PBEsol, Reuss's bound at 300 K run on Y₂AlSi₂ (Immm) finished: Reuss-averaged bulk modulus at 300 K (PBEsol) = 89.5 GPa
PBEsol, Reuss's bound at 300 K run on rock-salt TbBi finished: Reuss-averaged bulk modulus at 300 K (PBEsol) = 57.9 GPa
PBEsol, Reuss's bound at 300 K run on YZn4Al4P8 (P3m1) finished: Reuss-averaged bulk modulus at 300 K (PBEsol) = 81.3 GPa
PBEsol, Reuss's bound at 300 K run on WC-type MoP finished: Reuss-averaged bulk modulus at 300 K (PBEsol) = 227 GPa; vs lab value: bulk modulus 213 GPa (WC-type hexagonal, powder, 300 K, high-pressure synchrotron XRD)
PBEsol, Reuss's bound at 300 K run on LiMoN2 (R3m) finished: Reuss-averaged bulk modulus at 300 K (PBEsol) = 140.5 GPa
PBEsol, Reuss's bound at 300 K run on Li₃DySb₂ (P3̄m1) finished: Reuss-averaged bulk modulus at 300 K (PBEsol) = 44 GPa
PBEsol, Reuss's bound at 300 K run on Zr6N (R-3) finished: Reuss-averaged bulk modulus at 300 K (PBEsol) = 113.1 GPa
PBEsol, Reuss's bound at 300 K run on YbAg₂Si₂ (I4/mmm) finished: Reuss-averaged bulk modulus at 300 K (PBEsol) = 92 GPa
PBEsol, Reuss's bound at 300 K run on SrB₂C₆ (Fmm2) finished: Reuss-averaged bulk modulus at 300 K (PBEsol) = 92.7 GPa
PBEsol, Reuss's bound at 300 K run on MgPd₆PbB (F4̄3m) finished: Reuss-averaged bulk modulus at 300 K (PBEsol) = 149.2 GPa
PBEsol, Reuss's bound at 300 K run on Ti₃ReB₆ (Amm2) finished: Reuss-averaged bulk modulus at 300 K (PBEsol) = 273 GPa
PBEsol, Reuss's bound at 300 K run on NaLa3S4 (Pm-3m) finished: Reuss-averaged bulk modulus at 300 K (PBEsol) = 73.8 GPa
PBEsol, Reuss's bound at 300 K run on CsLiBrCl (P4/nmm) finished: Reuss-averaged bulk modulus at 300 K (PBEsol) = 12.8 GPa
PBEsol, Reuss's bound at 300 K run on Zr₄NbZn₃ (Im3̄m) finished: Reuss-averaged bulk modulus at 300 K (PBEsol) = 115.5 GPa
PBEsol, Reuss's bound at 300 K run on ScNb₄GaSi₃ (Pc) finished: Reuss-averaged bulk modulus at 300 K (PBEsol) = 164.2 GPa
PBEsol, Reuss's bound at 300 K run on PdP₃ (Im3̄) finished: Reuss-averaged bulk modulus at 300 K (PBEsol) = 119.8 GPa
PBEsol, Reuss's bound at 300 K run on ThPt₄Ge₁₂ (Im3̄) finished: Reuss-averaged bulk modulus at 300 K (PBEsol) = 120.2 GPa
PBEsol, Reuss's bound at 300 K run on Zr2TaCN2 (R3m) finished: Reuss-averaged bulk modulus at 300 K (PBEsol) = 269 GPa
PBEsol, Reuss's bound at 300 K run on YAlSi (Cmcm) finished: Reuss-averaged bulk modulus at 300 K (PBEsol) = 90 GPa
PBEsol, Reuss's bound at 300 K run on BaTa2O6 (Pbam) finished: Reuss-averaged bulk modulus at 300 K (PBEsol) = 115.4 GPa
PBEsol, Reuss's bound at 300 K run on Zr₅Bi₃P (P6₃/mcm) finished: Reuss-averaged bulk modulus at 300 K (PBEsol) = 101.1 GPa
PBEsol, Reuss's bound at 300 K run on LaNi₅P₃ (Cmcm) finished: Reuss-averaged bulk modulus at 300 K (PBEsol) = 171 GPa
PBEsol, Reuss's bound at 300 K run on L21 HoCu₂In finished: Reuss-averaged bulk modulus at 300 K (PBEsol) = 94.8 GPa
PBEsol, Reuss's bound at 300 K run on YbPdAl (Pnma) finished: Reuss-averaged bulk modulus at 300 K (PBEsol) = 84.8 GPa